According to DFT-PBEsol, the (110) surface of MnP-type PdGe (Pnma) (6.1 Å film) has a surface energy of 1.40 J m⁻².
According to SCAN+rVV10, C substituting for O in ceria (CeO2) (Fm-3m) (6.25% C) has a total magnetic moment per cell of 2 μ_B and a highest spin magnetic moment among all atomic sites of 0.814 μ_B.
At the DFT-PBEsol level, Cd5S2SeTe2(010) (Cm) (4.3 Å film) shows a calculated minimum vertical band gap of 2.028 eV.
At the DFT (LDA) level, MgYNi2Si2(11-20) (P-3m1) (8.1 Å film) shows an electron work function of 4.35 eV.
At the optB88-vdW level, Ti2TaAl9(100) (C2/m) (20.5 Å film) (remark: doubtful: it includes the strain energy of another functional's geometry) shows a surface energy of 1.59 J m⁻².
According to MS1, Ta6VFe (I4/mmm) has an electronic density of states near the Fermi level (within about 0.4 eV) of 0.975 states/eV per atom.
According to r2SCAN+D3(BJ), VSn3SSe7 (Cm) (remark: doubtful: it includes the strain energy of another functional's geometry) has a ΔHf of -0.48 eV/atom.
At the DFT-r2SCAN level, MgLa2YCo (P4/mmm) shows an electronic density of states near the Fermi level (within about 0.4 eV) of 1.112 states/eV per atom.
According to DFT-r2SCAN, the (001) surface of CaV2O6 (C2/c) (8.3 Å film) has an electron affinity (EA) of 4.16 eV.
At the DFT-PBEsol level, PrAsTe (Pnma) shows a V/N of 25.8 Å³ per atom. Measurements on PrAsTe (Pnma) find a volume of 26.90 Å³/atom (153 K, diffraction).
According to SG4, Zn2ZrGe2(100) (Cmcm) (7.6 Å film) has an electron work function of 4.40 eV.
According to DFT-r2SCAN, Se_O in sinoite (disilicon dinitride oxide) (1 in 12) (remark: doubtful: the cell isn't fully relaxed) has an energy of substitution of 4.91 eV.